Simulation summary

MoF₃ (R3̄c, no. 167) by r2SCAN+rVV10 (remark: not the ground state; doubtful: it relaxed to a cell whose proportions differ from the given one's by over 8%) → V/N 13 A^3/atom [measured: volume = 14.10 Å³/atom (diffraction)]
HfTiWSn (P4mm, no. 99) by DFT (LDA) → V/N 18 A^3/atom
NbMoIr₂Al₄ (P4̄m2, no. 115) by DFT (LDA) → V/N 15 A^3/atom
MgScZn4 (Pmmm) by SOGGA11 → V/N 19 A^3/atom
TaNb3Pd4 (I4/mmm) by DFT-PBEsol → V/N 16 A^3/atom
AgSO4 (P-1), -1.5% biaxial strain in the (010) plane by DFT-r2SCAN → V/N 14 A^3/atom
ScIrGa2 (Cmcm), at 6 GPa by DFT-PBEsol → V/N 16 A^3/atom
HfZr₃CN₃ (Pmm2, no. 25) by HSE03 → V/N 12 A^3/atom